Simulation summary

Within rev-vdW-DF2, 4H-PbI2 is found to have an average volume per atom of 43 Å³ per atom. As measured, it has a volume of 41.84 Å³/atom (diffraction).
Li2LaIn [Fm-3m] was studied in r2SCAN, where its average volume per atom equals 23 Å³ per atom.
Within r²SCAN+rVV10, Cu2PtBr6 [R-3, #148] is found to have an average volume per atom of 25 Å³ per atom.
Within r2SCAN, RbCeNi2As2 [P-3m1] is found to have an average volume per atom of 22 Å³ per atom.
Within r2SCAN, GeS2 [P4_2/nmc, #137] is found to have an average volume per atom of 23 Å³ per atom. When GeS2 (I-42d) is measured, the volume is 22.88 Å³/atom (diffraction).
Ba2EuS6 [C2, #5] was studied in r2SCAN, where its average volume per atom equals 26 Å³ per atom.
Ti2TcB2 [P4/mbm, #127] was studied in r2SCAN, where its average volume per atom equals 11 Å³ per atom.
CsNb2HO5 [Imm2] (no spin) was studied in r2SCAN, where its average volume per atom equals 16 Å³ per atom.
CuBO2 [I-42d, #122] was studied in r2SCAN, where its average volume per atom equals 8 Å³ per atom.
Within r2SCAN, Ca2ZnSi3 [P-6m2, #187] is found to have an average volume per atom of 21 Å³ per atom.
Within PBEsol, ZnHf2N3 [R3m, #160] is found to have an average volume per atom of 12 Å³ per atom.
Ca2TaN3 [C2/m, #12] was studied in LDA, where its average volume per atom equals 12 Å³ per atom.
LiAg2H3S3 [Cm, #8] was studied in r2SCAN, where its average volume per atom equals 17 Å³ per atom.
Within r2SCAN, Rh3Te4 [C2/m, #12] is found to have an average volume per atom of 22 Å³ per atom.
Within r²SCAN+U, Li2PbMnF6 [R3, #146] is found to have an average volume per atom of 12 Å³ per atom.
(H3O)LiSO4 [R3] was studied in r2SCAN, where its average volume per atom equals 12 Å³ per atom.
Within r2SCAN, NaHS [R3m, #160] is found to have an average volume per atom of 17 Å³ per atom.
ZnAl2GeP4 [Pmn21] was studied in r²SCAN+rVV10, where its average volume per atom equals 20 Å³ per atom.
LiMnN [R-3m, #166] was studied in r2SCAN, where its average volume per atom equals 10 Å³ per atom.
Within r2SCAN, MoSb2O6 [Fmm2] is found to have an average volume per atom of 14 Å³ per atom. As measured, MoSb2O6 (P-1) has a volume of 14.05 Å³/atom (diffraction).
Within rev-vdW-DF2, half-Heusler YPtBi is found to have an average volume per atom of 25 Å³ per atom.
SnS2 [Pc] was studied in HSE06+D3, where its average volume per atom equals 22 Å³ per atom.
Within optB86b-vdW, Li2MgHgSb2 [I-42d, #122] is found to have an average volume per atom of 25 Å³ per atom.
Within r2SCAN, HfRh2Be [Fm-3m] is found to have an average volume per atom of 14 Å³ per atom.
Within r²SCAN+rVV10, MgZnGe2As4 [I-4] is found to have an average volume per atom of 23 Å³ per atom.
BaPt2 [P6/mmm, #191] was studied in r2SCAN, where its average volume per atom equals 26 Å³ per atom.
Within PBE+D3, (NO2)BrF6 [Cm, #8] is found to have an average volume per atom of 16 Å³ per atom.
Within r2SCAN, ErPO4 [Cmcm, #63] is found to have an average volume per atom of 13 Å³ per atom. When ErPO4 (I41/amd) is measured, the volume is 11.73 Å³/atom (diffraction).
ZrSb2 [P4/nmm] was studied in r²SCAN+rVV10, where its average volume per atom equals 24 Å³ per atom. Experimentally, ZrSb2 (Pnnm) has a volume of 24.13 Å³/atom (diffraction).
Within r²SCAN+rVV10, Tl3(SeO3)F [R3m, #160] is found to have an average volume per atom of 20 Å³ per atom.
Pt2Te3 [P-3m1, #164] was studied in rev-vdW-DF2, where its average volume per atom equals 29 Å³ per atom. Experimentally, Pt2Te3 (R-3m) has a volume of 23.54 Å³/atom (diffraction).
CsZnSb2 [P2_1/c, #14] was studied in r2SCAN, where its average volume per atom equals 38 Å³ per atom.